DFT results

With PBE+D3, we obtain for Fe$_{2}$(SeO$_{3}$)$_{3}$ [P6$_{3}$/m] (remark: D3 may have made this false; in its own antiferromagnetic order) a magnetic moment per atom of 0.00 Bohr magnetons per atom.

Calculations on CsGeB$_{3}$O$_{7}$ [Pna2$_{1}$] with r2SCAN+D4 yield a unit cell dimension a of 9.546 Å, a lattice parameter b of 9.747 Å and a c-axis lattice parameter of 7.001 Å. In the lab, it shows a = 9.542, b = 9.823, c = 7.009 Å (293 K, diffraction, on the paper's own axes).

With AM05, we obtain for AgBiP$_{2}$Se$_{6}$ [R$\bar{3}$] (remark: it relaxed far from the starting structure) a ΔH$_{f}$ of -0.20 eV per atom.

Calculations on Ba2BiInS5 [Cmc21] (on the r2SCAN+rVV10 structure) with LC-ωPBE yield a theoretical bandgap energy of 6.84 eV. Measurements on it find a band gap of 1.55 eV (UV-vis-NIR optical absorption).